{"formula": "orthorhombic iron dinitride", "sg": "Pnnm, orthorhombic", "xc": "DFT-r2SCAN", "cell volume per atom [Å³/atom]": 8}
{"formula": "orthorhombic silver indium selenide", "sg": "Pna21, orthorhombic", "xc": "DFT-PBEsol", "cell volume per atom [Å³/atom]": 27, "experiment": "AgInSe2 (I-42d): volume = 27.27 Å³/atom (diffraction)"}
{"formula": "Ag6InAl", "sg": "R-3", "xc": "r2SCAN+SOC", "cell volume per atom [Å³/atom]": 18}
{"formula": "monoclinic CoRh4PtNi2", "sg": "Cm, monoclinic", "xc": "PET-OMat-S (machine-learned potential)", "cell volume per atom [Å³/atom]": 13}